DFT results

| Crystal | Symmetry | Case | Functional | Mean atomic volume [Å³/atom] | experiment |
|---|---|---|---|---|---|
| zinc-blende GaN | F-43m | - | PBEsol | 11.4 | GaN (P63mc): volume = 11.52 Å³/atom (diffraction) |
| Y6Zn3AlGa2 | Immm | - | HSE06 | 23.0 | - |
| Sr2Mg2HfScPt4 | C222 | - | HISS+SOC | 22.4 | - |
| V2Cr3 | I4/mmm | - | HSE06 | 11.8 | - |
| LaTiIr2Ga | I-4m2 | - | HISS | 19.1 | - |
| zinc aluminum selenide | I-42m | - | MACE-MPA-0 (machine-learned potential) | 24.7 | ZnAl2Se4 (I-4): volume = 23.58 Å³/atom (diffraction) |
| NbWS4 | P2/m | - | r2SCAN+D3(BJ) | 18.5 | - |
| strontium disulfide | Immm | - | LDA | 24.6 | - |
| ordered WSi0.75Ge1.25 | Imm2 | pressurized to 15 GPa | PET-OMAD-S (machine-learned potential) | 13.4 | - |
| Hf6CO2 | P-31m | - | r2SCAN | 15.6 | - |
| Au2SbCuIn2 | P-4m2 | - | r2SCAN-L | 23.0 | - |
| ScRhNiZn | F-43m | - | r2SCAN | 14.1 | - |